Simulation summary

Ni4WTi (space group C2/m, No. 12) | WC | calculated E_gap: 0.00 eV
chalcopyrite MgSiN2(110) surface, 14.7-Å-thick slab | HSE06@PBE | calculated E_gap: 4.06 eV; vs observed: bulk MgSiN2 (wurtzite-type superstructure, orthorhombic, Pna21): band gap 5.6 eV (powder, X-ray absorption and emission spectroscopy)
Ga4SbP3 (space group P-43m, No. 215) | PBE0 | calculated E_gap: 1.86 eV
BeNaAs(11-20) surface (space group P63/mmc, No. 194), 7.6-Å-thick slab | HSEsol | calculated E_gap: 2.29 eV
PdSr2O3, thin (001)-oriented layer, with a thickness of about 13 Å | rev-vdW-DF2 | calculated E_gap: 0.33 eV
Sb3N5 (space group Cmcm, No. 63) | PBE | calculated E_gap: 0.18 eV
Al2Sc3N5 (space group C2/m, No. 12) | LDA | calculated E_gap: 0.44 eV
PtNiSiGe (space group P4mm) | r2SCAN | calculated E_gap: 0.00 eV
RuTiO4(010) surface (space group Cmmm, No. 65), 6.7-Å-thick slab | PBE | calculated E_gap: 0.00 eV
HgCdTe2(11-20) surface (space group P3m1, No. 156), 4.6-Å-thick slab | AM05 | calculated E_gap: 2.28 eV
GeSi2(11-20) surface (space group P3m1, No. 156), H-terminated 3.9 Å slab | HSE03 | calculated E_gap: 2.68 eV
PdPtGe2(010) surface (space group Pmc21, No. 26), 18.5-Å-thick slab | AM05 | calculated E_gap: 0.00 eV
Sn2Pb3SSe4(11-20) surface (space group R3m, No. 160), 6.4-Å-thick slab | HSE06 | calculated E_gap: 0.91 eV
α-PbF2(001) surface (space group Pnma, No. 62), 11.7-Å-thick slab | PBE | calculated E_gap: 4.37 eV; vs observed: bulk PbF2 (cubic, Fm-3m): band gap 5.0 eV
GeSb2Se4 (space group R3m, No. 160), freestanding sheet, 1-layer | revPBE (remark: doubtful: the gap is so narrow that the bands may be crossed or inverted) | calculated E_gap: 0.12 eV
Ca4P2O(100) surface (space group I4/mmm, No. 139), 11.1-Å-thick slab | HSE06 | calculated E_gap: 0.67 eV
diamond cubic Si | B3PW91 | calculated E_gap: 1.72 eV; vs observed: band gap 1.12 eV (diamond cubic, 300 K, absorptance spectroscopy with Tauc analysis)
ZnPbO2(010) surface (space group P21/m, No. 11), 5.5-Å-thick slab | r2SCAN | calculated E_gap: 2.90 eV
tetragonal HfO2(100) surface, 5.3-Å-thick slab | PBEsol | calculated E_gap: 2.56 eV; vs observed: bulk HfO2 (phase not stated): band gap 5.5 eV (approximate)
Al4GaAs5(100) surface (space group I-4, No. 82), 18.0-Å-thick slab | HSE06 | calculated E_gap: 1.23 eV
ZrTiGe2 (space group P-6m2), (11-20) surface, 7.9 Å film | LDA | calculated E_gap: 0.00 eV
MgCaTe2(11-20) surface (space group P3m1, No. 156), 9.5-Å-thick slab | AM05 | calculated E_gap: 2.58 eV
rock salt AgCl (space group Fm-3m, No. 225) | LDA | calculated E_gap: 0.60 eV; vs observed: band gap 3.3 eV (approximate)
CdCl2-type NiI2, freestanding sheet, layer count 3 | PBE+D3(BJ) (remark: not the ground state; doubtful: the gap is so narrow that the bands may be crossed or inverted) | calculated E_gap: 0.09 eV; vs observed: NiI2 (R-3m): band gap 2.03 eV (film, 1 layer, 2 K, scanning tunnelling spectroscopy)